DFT results

monoclinic Sn4Ge4SeTe7 in #8, ε_biax = -1.5% in the (100) plane
functional: r2SCAN
atomic volume: 30.0 Å3/atom

trigonal CdZnSeTe in #156
functional: PBEsol
atomic volume: 27.9 Å3/atom

hexagonal CdS in #186
functional: PBE+D3
atomic volume: 25.2 Å3/atom
experiment: CdS (F-43m): volume = 24.81 Å³/atom (diffraction)

tetragonal ordered In0.5Ga0.5S in #123
functional: SevenNet-l3i5 (machine-learned potential)
atomic volume: 20.8 Å3/atom

orthorhombic Ti3MoN2 in #44, -1.5% axial strain in the [001] direction
functional: r2SCAN
atomic volume: 12.4 Å3/atom

tetragonal HfTaSi2 in #123
functional: r2SCAN+rVV10
atomic volume: 17.8 Å3/atom

orthorhombic CsAgP2S6 in #44
functional: PBEsol
atomic volume: 28.6 Å3/atom

L12 NiAu3 in #221
functional: PET-OMat-S (machine-learned potential)
atomic volume: 16.2 Å3/atom

tetragonal Ba2CaMoO6 in #87
functional: PBEsol
atomic volume: 14.6 Å3/atom
experiment: Ba2CaMoO6 (Fm-3m): volume = 14.71 Å³/atom (diffraction)

monoclinic ordered Ta0.25Nb0.75Se2 in #10, +0.75% axial strain in the [100] direction
functional: GFN1-xTB (tight binding)
atomic volume: 18.5 Å3/atom

monoclinic Pt2Ir2SiGe3 in #6
functional: PBEsol
atomic volume: 15.5 Å3/atom

La2NiHfO6 in P4/mmm
functional: PBEsol
atomic volume: 12.6 Å3/atom

orthorhombic TaSnS4 in #65
functional: PBEsol
atomic volume: 21.7 Å3/atom

CoPdFe in P-3m1
functional: PBEsol
atomic volume: 12.3 Å3/atom

monoclinic Mg3CdZn4O8 in #6
functional: PBE
atomic volume: 12.8 Å3/atom

cubic NaLaSn2O6 in #225, P = 5 GPa
functional: r2SCAN
atomic volume: 12.8 Å3/atom